SnZrO$_{3}$ (space group R-3, No. 148) by r2SCAN+rVV10 → average volume per atom 17 Å3/atom
SnScO$_{2}$ (space group R-3m, No. 166), (01-12) surface by DFT (r2SCAN) → surface formation energy 0.8 J/m^2
RuCoSr$_{2}$O$_{6}$ (space group P4/mbm, No. 127) by DFT-PBEsol → maximum on-site magnetic moment 1.97 Bohr magnetons, saturation magnetic polarisation J$_{s}$ 0.00 T, modulus of the electron spin polarization P(E$_{F}$) 0.00 %, energy by which FM order is favored over the best competing order -25 meV per magnetic atom
PdMgEr (space group P-62m, No. 189), (20-21) surface by DFT (r2SCAN) → surface formation energy 1.1 J/m^2
Ag2BiCuAl4O12 (space group Immm) by hybrid DFT (HSE06) → calculated E$_{g}$ 2.2 eV
AgCu$_{4}$Hf (space group F-43m, No. 216), neutral copper-site vacancy (VCu) by DFT (r2SCAN) → total magnetic moment difference (cell with one vacancy minus perfect cell) 0.00 Bohr magnetons
Li₄ZnWO₆ (space group No. 12) by hybrid DFT (HSE06) → average volume per atom 9 Å3/atom
Mo$_{2}$Ti (space group Cmmm, No. 65) by DFT (r2SCAN) → K$_{0}$ 206 GPa
Th$_{4}$CaGe$_{5}$ (space group I4/m, No. 87) by DFT (r2SCAN) → density ρ 7.80 g/cm3, signed distance to the hull of all other phases (positive above) 128 meV atom⁻¹, cohesive energy 5.27 eV atom⁻¹, DOS(E$_{F}$) 0.92 per eV per atom
SnAlPt$_{4}$Ge$_{2}$ (space group Cmc2$_{1}$, No. 36), (110) surface, slab: large by the study of adsorption in BEEF-vdW (on RPBE's structures) → BEEF-vdW ensemble uncertainty in the H adsorption energy 0.09 eV, Bayesian error estimate for the CO adsorption energy (BEEF-vdW) 0.16 eV, σ$_{BEEF}$-vdW(ΔE$_{ads}$(H) − ΔE$_{ads}$(CO)) 0.18 eV
BaThZr₅Pb (space group No. 63) by DFT-PBEsol → density ρ 7.83 g/cm3, signed distance to the hull of all other phases (positive above) 79 meV atom⁻¹, DOS(E$_{F}$) 1.12 per eV per atom
Sc$_{5}$Zr$_{4}$C$_{6}$N$_{2}$HF (space group R3m, No. 160) by a learned potential, on a structure that the potential relaxed and DFT didn't → volume of the MLFF-optimized structure without DFT optimization 12.11 Å3/atom, energy of formation ΔE$_{f}$ from a machine-learned interatomic potential at the geometry optimized with that potential rather than DFT -1.337 eV atom⁻¹, energy relative to competing phases from a machine-learning potential, on a geometry optimized with the potential but not with DFT 54 meV atom⁻¹
VAgF$_{6}$ (space group C2/m, No. 12), compare: structure by LDA against the same structure relaxed again → LDA energy above the lower-energy polymorph in the trial report 14 meV atom⁻¹
In$_{10}$MgSe$_{8}$S$_{8}$ (space group R-3m, No. 166) by DFT (r2SCAN) → E$_{form}$ -0.8 eV atom⁻¹
Ca$_{20}$Si$_{8}$O$_{42}$C$_{3}$ (space group P1, No. 1) by hybrid DFT (HSE06) → calculated E$_{g}$ 4.2 eV
V$_{3}$O (space group C2/m, No. 12), (20-1) surface by DFT (r2SCAN) → electron work function 3.4 eV
Al$_{3}$CuLa (space group P2$_{1}$/m, No. 11) by DFT (r2SCAN) → density ρ 4.79 g/cm3, signed distance to the hull of all other phases (positive above) 36 meV atom⁻¹, cohesive energy 4.20 eV atom⁻¹, DOS(E$_{F}$) 0.27 per eV per atom
MgCu$_{2}$Cs$_{2}$I$_{6}$ (space group P2$_{1}$/m, No. 11), (111) surface by r2SCAN+rVV10 → surface formation energy 0.2 J/m^2
Sn$_{4}$Ni$_{8}$Zr$_{7}$Sb$_{4}$ (space group I-4m2, No. 119) by r2SCAN+rVV10 → net magnetization 0.0 Bohr magnetons per atom
A15 PtV$_{3}$, (111) surface by DFT (r2SCAN) → electron work function 4.1 eV
ZnPdTi$_{4}$ (space group P4/mmm, No. 123) by r2SCAN+rVV10 → K$_{0}$ 138 GPa
Cu$_{47}$NiGe$_{6}$ (space group Pm, No. 6) by DFT-PBEsol → average volume per atom 12 Å3/atom
Ir$_{7}$Mn$_{4}$Ge$_{6}$ (space group Im-3m, No. 229) by DFT (r2SCAN) (remark: the magnetic order is undecided) → maximum on-site magnetic moment 4.19 Bohr magnetons, saturation magnetic polarisation J$_{s}$ 0.83 T, modulus of the electron spin polarization P(E$_{F}$) 36 %, energy by which FM order is favored over the best competing order 4 meV per magnetic atom [measured: ordered moment = 4.11 μB (for Mn, 10 K, neutron powder diffraction)]
Ti3NbTc4 (space group I4/mmm), (116) surface by DFT (r2SCAN) → electron work function 4.2 eV
Pd$_{5}$Rh (space group P-3m1, No. 164), (01-11) surface by DFT (r2SCAN) → surface formation energy 1.7 J/m^2
Zr4Mn3Fe3Co2 (space group R-3m) by DFT (r2SCAN) → maximum on-site magnetic moment 2.94 Bohr magnetons, saturation magnetic polarisation J$_{s}$ 0.93 T, modulus of the electron spin polarization P(E$_{F}$) 0.00 %, energy by which FM order is favored over the best competing order 24 meV per magnetic atom
αII-VO$_{5}$P, (001) surface by DFT (r2SCAN) → VBM depth below vacuum 8.8 eV
Ti$_{2}$SrBa$_{2}$O$_{7}$ (space group R-3m, No. 166) by DFT (r2SCAN) → net magnetization 0.0 Bohr magnetons per atom
Sc$_{15}$N$_{17}$ (space group P4/mmm, No. 123) by r2SCAN+rVV10 → density ρ 4.05 g/cm3, signed distance to the hull of all other phases (positive above) 43 meV atom⁻¹, cohesive energy 6.60 eV atom⁻¹
HfPo2 (space group P-3m1) by r2SCAN+D4 → K$_{0}$ 23 GPa
CoB$_{2}$ (space group Pnma, No. 62) by DFT (r2SCAN) → density ρ 5.48 g/cm3, signed distance to the hull of all other phases (positive above) 260 meV atom⁻¹, cohesive energy 5.60 eV atom⁻¹, DOS(E$_{F}$) 0.39 per eV per atom
Ni2Pd4GaSi5 (space group Pmn21) by DFT (r2SCAN) → average volume per atom 14 Å3/atom